Li3O3(O2)2 (space group #44) / r²SCAN / average volume per atom 10.0 Å³ per atom
PtGeTe (space group Pca21) / r²SCAN / average volume per atom 20.9 Å³ per atom
LiClO4 (space group #63) / r²SCAN / average volume per atom 11.4 Å³ per atom; vs measured: LiClO4 (Pnma): volume = 12.05 Å³/atom (diffraction)
Ra2FeRuO6 (space group #160) / r²SCAN+U / average volume per atom 13.5 Å³ per atom